DFT results

| Formula | Space group | Case | Method | Remark | Highest-frequency Γ mode without LO–TO splitting [cm^-1] | expt. |
|---|---|---|---|---|---|---|
| AgGaSe2 | Pmn21 | - | PBEsol | without LO-TO splitting | 280 | AgGaSe2 (I-42d): highest zone-centre phonon = 254.8 cm⁻¹ (Raman scattering) |
| HfZr₂S₂Se₄ | P3m1 | -1.5% biaxial strain parallel to (0001) | rVV10 | without LO-TO splitting | 314 | - |
| Pd₄PtAg₄ | I4/mmm | uniaxially strained by +2% along [001], zero transverse strain | PET-OMat-S (machine-learned potential) | without LO-TO splitting | 162 | - |
| Li₂CdSnSe₄ | I4̄2m | - | PBEsol | without LO-TO splitting | 358 | - |
| CuIn₄AlSe₈ | P4̄2m | - | PBEsol | without LO-TO splitting | 358 | - |
| SrNi₂As₂ | I4/mmm | +1.5% biaxial strain parallel to (100) | PBEsol | without LO-TO splitting | 238 | - |
| Rh₅Ni | P4/mmm | ε_[001] = -1%, uniaxial | r²SCAN | without LO-TO splitting | 261 | - |
| Y₂SiMoO₈ | I4̄ | in the unit cell of Y₂GeMoO₈ | r²SCAN | without LO-TO splitting | 882 | - |
| orthorhombic PbO | - | -1% biaxial strain parallel to (100) | rVV10 | without LO-TO splitting | 391 | - |
| SrMgGa₃ | I4̄m2 | - | HSE12 | without LO-TO splitting | 247 | - |
| Y₂AgGe | Amm2 | - | HSE06 | without LO-TO splitting | 180 | - |
| MgRuPb₂O₆ | C2/m | - | MACE-MPA-0 (machine-learned potential) | without LO-TO splitting | 594 | - |
| Sr6Ca2N4Se | R3m | +1.6% biaxial strain in the (0001) plane, other dimensions held | HSE06 | without LO-TO splitting | 426 | - |
| BaSr₅SSe₃Te₂ | Cm | ε_[100] = -2.4%, uniaxial | HSE06 | without LO-TO splitting | 189 | - |
| Rb₂SeCl₄IBr | I4mm | [100]–[001] shear strain: +1.5% | PBEsol | without LO-TO splitting | 264 | - |
| ε-Fe | - | -0.75% biaxial strain parallel to (112̄0) | EAM (force field) | without LO-TO splitting | 253 | - |
| Au₂SbTe | P6̄m2 | - | MACE-MPA-0 (machine-learned potential) | without LO-TO splitting | 123 | - |
| Na₂InRhCl₆ | R3 | - | r²SCAN | without LO-TO splitting | 257 | - |
| cinnabar-type CdTe | - | - | Stillinger-Weber (force field) | without LO-TO splitting | 173 | CdTe (F-43m): highest zone-centre phonon = 141 cm⁻¹ (Raman scattering) |
| Ca₂IrZn₆ | P3̄m1 | - | SevenNet-l3i5 (machine-learned potential) | without LO-TO splitting | 189 | - |
| TiGaSi | Cmcm | - | SevenNet-0 (machine-learned potential) | without LO-TO splitting | 317 | - |
| Cs3Li3As2 | R-3m | - | r2SCAN+D3(BJ)-ATM | without LO-TO splitting | 500 | - |
| CdHg₄Zn₃Te₈ | P3m1 | - | PBEsol | without LO-TO splitting | 184 | - |
| PtTiNb2S8 | P3m1 | +2.4% biaxial strain in the (0001) plane, other dimensions held | r2SCAN+D3(BJ) | without LO-TO splitting | 382 | - |